CoIrZnZr (No. 216), point defect Mn_Ir, substitution level 1/8 / r²SCAN (remark: doubtful: the cells may be in different spin or electronic states, so their differences needn't come from the stated change) / lattice constant a: 6.204 Å / mean distance from the doped site to its 8 nearest neighbours: 2.701 Å / change in volume per atom: 1.524 %
Co₃Ge₈Ni₅ (No. 6) / r²SCAN / lattice constant a: 7.883 Å / lattice constant b: 3.393 Å / lattice constant c: 7.887 Å
Cu₂GeHgSe₃Te (No. 8) / r²SCAN / lattice constant a: 8.349 Å / lattice constant b: 8.326 Å / lattice constant c: 6.980 Å
C₈MoSi₅W₂ (No. 160), point defect Ge_C (site 1 of 8), dopant: Ge, 4.17% / r²SCAN / lattice constant a: 3.136 Å / lattice constant c: 65.44 Å / mean distance from the doped site to its 3 nearest neighbours: 2.277 Å / change in volume per atom: 2.780 %
Ruddlesden-Popper Ba₂O₄Zr (No. 139), point defect C_O (next to 2 Zr), substitution level 1/20 / r²SCAN / lattice constant a: 4.237 Å / lattice constant c: 13.43 Å / mean distance from the doped site to its 2 nearest neighbours: 2.272 Å / change in volume per atom: 1.677 %
Ga₂Mg₃N₈Si₃ (No. 81), point defect Ni_Ga (site 1 of 2), substitution level 1/4 / r²SCAN / lattice constant a: 4.505 Å / lattice constant c: 8.493 Å / mean distance from the doped site to its 4 nearest neighbours: 1.938 Å / change in volume per atom: -0.129 %
Mo₂O₉Zn₃ (No. 11) / GGA-PBEsol / lattice constant a: 7.777 Å / lattice constant b: 7.091 Å / lattice constant c: 8.393 Å / β of the conventional cell: 117.3 ° [measured: a = 7.757, b = 7.132, c = 8.37 Å (diffraction, on the paper's own axes)]
Ba₂CuGe₃ (No. 69) / r²SCAN / lattice constant a: 8.602 Å / lattice constant b: 10.01 Å / lattice constant c: 14.89 Å
AlHf₂Zr (No. 123) / r²SCAN / lattice constant a: 4.339 Å / lattice constant c: 4.342 Å
AuInZr (No. 189) / r²SCAN / lattice constant a: 7.199 Å / lattice constant c: 4.141 Å / density: 10.80 g/cm³ / mean distance to the nearest neighbour: 2.800 Å / shortest distance between two atoms: 2.709 Å
AlNiPb (No. 216) / r²SCAN / lattice constant a: 6.046 Å / density: 8.804 g/cm³ / mean distance to the nearest neighbour: 2.618 Å / mean distance from Ni to its 8 nearest neighbours: 2.618 Å
InMg₂Rh₃ (No. 123) / r²SCAN / lattice constant a: 3.140 Å / lattice constant c: 9.328 Å / density: 8.525 g/cm³ / mean distance to the nearest neighbour: 2.702 Å / shortest distance between two atoms: 2.683 Å
Ag₂AuS₂ (No. 139) / r2SCAN+D3(BJ) / lattice constant a: 3.615 Å / lattice constant c: 15.40 Å
FeHTi (No. 51) / r²SCAN (remark: doubtful: the cells may be in different spin or electronic states, so their differences needn't come from the stated change) / lattice constant a: 4.225 Å / lattice constant b: 2.888 Å / lattice constant c: 4.544 Å / density: 6.273 g/cm³
Ge3Si (Pmc21) / HSE / lattice constant a: 3.956 Å / lattice constant b: 6.843 Å / lattice constant c: 6.524 Å / density: 4.625 g/cm³ / mean distance to the nearest neighbour: 2.411 Å / shortest distance between two atoms other than H: 2.397 Å
chalcopyrite As₂SiZn, point defect W_Zn, substitution level 1/10 / HSE / lattice constant a: 5.628 Å / lattice constant c: 10.99 Å / mean distance from the doped site to its 4 nearest neighbours: 2.433 Å / change in volume per atom: 0.384 %
Mg3RhCu2In3, (10-10) film, about 13 Å thick (on the ordered crystal's own axes) / GGA-PBEsol / lattice constant a: 3.221 Å / lattice constant b: 7.566 Å / mean distance to the nearest neighbour: 2.679 Å / height between the outermost atoms: 11.51 Å
As₄Ga₃In₅P₄ (No. 8) / r²SCAN / lattice constant a: 27.10 Å / lattice constant b: 4.131 Å / lattice constant c: 7.156 Å
MgNiP (P4/nmm) / r²SCAN / lattice constant a: 3.777 Å / lattice constant c: 5.877 Å
HfS₂Se₂Sn (No. 12) / r2SCAN+D3(BJ) / lattice constant a: 25.14 Å / lattice constant b: 3.720 Å / lattice constant c: 6.431 Å
AlCuTi₂ (No. 156), point defect Si_Al (next to 6 Al, 3 Cu and 3 Ti), substitution level 1/8 / r²SCAN / lattice constant a: 2.846 Å / lattice constant c: 17.52 Å / mean distance from the doped site to its 12 nearest neighbours: 2.725 Å / change in volume per atom: -0.396 %
AsGa₂N (No. 160), point defect C_N, substitution level 1/7 / r²SCAN / lattice constant a: 3.566 Å / lattice constant c: 18.18 Å / mean distance from the doped site to its 4 nearest neighbours: 2.055 Å / change in volume per atom: -0.592 %
full-Heusler PbPd₂Sc, point defect Bi_Pb, dopant: Bi, 12.5% / r²SCAN / lattice constant a: 6.656 Å / mean distance from the doped site to its 8 nearest neighbours: 2.918 Å / change in volume per atom: 0.383 %
Al₃Cd₂InO₈ (No. 8), point defect Au_Cd (site 2 of 2), substitution level 1/4 / HSE (remark: doubtful: two programs disagree under PBEsol) / lattice constant a: 17.94 Å / mean distance from the doped site to its 4 nearest neighbours: 2.201 Å
GaNiV₆ (No. 200) / r²SCAN / lattice constant a: 4.701 Å / density: 6.936 g/cm³ / mean distance to the nearest neighbour: 2.373 Å / mean distance from Ni to its 12 nearest neighbours: 2.614 Å
Cu₂GePdSe₄ (No. 121), point defect P_Se, substitution level 1/16 / r²SCAN / lattice constant a: 5.688 Å / lattice constant c: 10.62 Å / mean distance from the doped site to its 4 nearest neighbours: 2.261 Å / change in volume per atom: -1.121 %
Fe₄PdPt₅ (No. 123), point defect Ni_Fe (site 2 of 2), dopant: Ni, 25% / r²SCAN / lattice constant a: 2.729 Å / lattice constant c: 18.83 Å / mean distance from the doped site to its 12 nearest neighbours: 2.670 Å / change in volume per atom: -1.068 %
In₃N₂P (No. 1), point defect Ge_N (site 3 of 4), substitution level 1/8 / r²SCAN / lattice constant a: 3.708 Å / lattice constant b: 6.307 Å / lattice constant c: 10.21 Å / mean distance from the doped site to its 4 nearest neighbours: 2.559 Å / change in volume per atom: 5.056 %
AlMg₂S₈Ti₃ (No. 166), point defect Au_Mg, substitution level 1/4 / r²SCAN / lattice constant a: 7.239 Å / lattice constant c: 18.09 Å / mean distance from the doped site to its 4 nearest neighbours: 2.433 Å / change in volume per atom: -0.638 %
Cd₃HgSe₄ (No. 6) / r²SCAN / lattice constant a: 7.098 Å / lattice constant b: 4.349 Å / lattice constant c: 7.525 Å
Al₇AsP₆ (No. 44), point defect Mg_Al (site 1 of 4), substitution level 1/14 / r²SCAN / lattice constant a: 3.893 Å / lattice constant b: 27.48 Å / lattice constant c: 5.529 Å / mean distance from the doped site to its 4 nearest neighbours: 2.522 Å / change in volume per atom: 1.210 %
Ga₂S₂Te (No. 109) / GGA-PBEsol / lattice constant a: 7.067 Å / lattice constant c: 10.10 Å